crystal; symmetry; system; functional; net magnetic moment [μB per atom]; experimental value
FeSbO4; Cmmm; +2.4% uniaxial strain along [010]; HSE06; 0.00; -
high-temperature clinopyroxene LiCrSi2O6; -; ferromagnetic configuration; AM05; 0.30; -
MnNi2Sn3O9; C2/c, monoclinic; -; r2SCAN; 0.00; -
MnFePd3Ni3; P4mm, tetragonal; biaxially strained by -0.5% in the (001) plane; PBE; 1.19; -
ZnCr2Se4; Fd-3m; -; PBEsol; 0.86; saturation moment per atom 0.8571 μB (spinel, 2 K, magnetisation)
Co3In2O2; R-3m, rhombohedral; -; PBEsol; 0.09; -
Gd2CrSbO7; Imma, orthorhombic; -; PBE+U; 1.54; Gd2CrSbO7 (alloy, Fd-3m): saturation moment per atom 1.527 μB (1.8 K, magnetisation isotherm)
MnSnF4; C2/c, monoclinic; -; PBE+U; 0.00; -